According to DFT (r2SCAN), the Ti₂SrO₅ (1 1 1) surface (Pbam) has a surface energy of 1.01 J/m2.
According to DFT-PBEsol, antiperovskite InLa₃N has a volume of 26.0 Å³/atom. In the lab, InLa3N (Pm-3m) shows a volume of 26.96 Å³/atom (diffraction).
According to DFT (r2SCAN), NaY7Ag2Si6As4 (R3m) has a density of 4.99 g/cm³, an energy above competing phases of 59 meV/atom, a cohesive energy of 4.74 eV/atom and a states at Fermi level of 0.36 per eV per atom.
At the HSEsol level, Na2Ba3H4SBr2 (I4/mmm) shows a formation energy of -1.23 eV/atom.
According to DFT (r2SCAN), LiNaS (P4/nmm) has a density of 1.97 g/cm³, an energy above competing phases of -10 meV/atom and a cohesive energy of 3.27 eV/atom.
According to DFT (r2SCAN), a neutral O vacancy in Ag3ZrO4 (C2/m) (O-rich) has a formation energy of 1.38 eV.
At the DFT-PBEsol level, CuAg17Zn12Al6 (Pm) shows a bulk modulus of 113 GPa.
According to hybrid DFT (HSE06), gallium monoarsenide (GaAs) (P4₂/mnm) has a calculated band gap of 1.34 eV. In experiments on GaAs (phase not stated), the band gap is 1.4 eV (direct, absorption edge).
According to r2SCAN+rVV10, La₂Ba₂As₃ (R-3m) (remark: the magnetic order is undecided) has a magnetic moment of 0.13 μB/atom.
According to DFT (r2SCAN), GaZr2SbSe2 (P-4m2) has a bulk modulus of 107 GPa.
At the hybrid DFT (HSE06) level, BiSb₃S₆ (P2₁/m) shows a calculated band gap of 1.82 eV.
According to the study of a defect (r2SCAN, against HSE06's band edges), an interstitial H atom in strontium polonide (SrPo) (Fm-3m) has a defect's formation energy in mid-gap, under the growth that favours it of 1.97 eV.